When hexagonal LiO (P63/mmc) (strained +1.5% in shear between [0001] and [11-20]) is calculated with DFT-PBEsol (remark: without LO-TO splitting), the maximum zone-center phonon frequency (no LO-TO splitting) is 825 cm-1. In experiments on unstrained LiO (P63/mmc), the highest zone-centre phonon is 790 cm⁻¹ (powder, Raman). We ran DFT (r2SCAN) on Sc2YAlN4 (P4mm) (lattice parameters set to Sc2InAlN4 values) (remark: without LO-TO splitting) and found that its maximum zone-center phonon frequency (no LO-TO splitting) is 824 cm-1.